Simulation summary

## trigonal MgPbSe<sub>2</sub> (space group P3m1)
vdW-DF2 results
volume: 35.5 A^3/atom

## Ga4PAs3 (space group Amm2)
PBE results
volume: 23.3 A^3/atom

## AlVRe2 (space group F-43m), -1.5% uniaxial strain along [001]
PBEsol results
volume: 14.0 A^3/atom

## cubic perovskite PbGeO<sub>3</sub>, under uniaxial strain of -1% in the [001] direction
PBEsol+D3 results
volume: 11.2 A^3/atom
measured: unstrained PbGeO3 (R-3): volume = 17.08 Å³/atom (293 K, diffraction)

## Ti3ReS7Te (space group P3m1)
rVV10 results
volume: 20.0 A^3/atom

## tetragonal KAg<sub>2</sub>SbTe<sub>4</sub> (space group I-42m)
PBEsol results
volume: 35.1 A^3/atom

## ScMn2AlC (space group P4/mmm), spins alternating (001) planes
LDA results
volume: 12.2 A^3/atom

## monoclinic Bi<sub>4</sub>PO<sub>4</sub>I (space group C2/m), +2% isotropic strain within the (010) plane
PBEsol results
volume: 19.8 A^3/atom

## wurtzite InN
LAK results
volume: 16.2 A^3/atom
measured: volume = 15.39 Å³/atom (diffraction)

## orthorhombic TaNb<sub>4</sub>CN<sub>4</sub> (space group Amm2), P = 8 GPa
PBE results
volume: 10.8 A^3/atom

## MgZn3O4 (space group P3m1), -2.25% biaxial strain in the (10-10) plane
rigid-ion Morse (force field) results
volume: 11.5 A^3/atom

## PdH (space group Fm-3m), +1.6% biaxial strain in the (001) plane
MACE-MPA-0 (machine-learned potential) results
volume: 9.0 A^3/atom
measured: unstrained PdH (Fm-3m): volume = 8.12 Å³/atom (diffraction)

## β′-AgMg
PBEsol results
volume: 17.8 A^3/atom
measured: volume = 18.00 Å³/atom (diffraction)

## monoclinic WP<sub>2</sub>, under uniaxial strain of -2.4% in the [001] direction
PET-MAD-S 1.6 (machine-learned potential) results
volume: 14.5 A^3/atom
measured: unstrained WP2 (C2/m): volume = 14.60 Å³/atom (diffraction)

## CaLa2Se4 (space group I-42d)
PBEsol results
volume: 25.3 A^3/atom

## CsPbBr2Cl (space group P4/mmm)
SevenNet-0+D3(BJ) (machine-learned potential) results
volume: 40.0 A^3/atom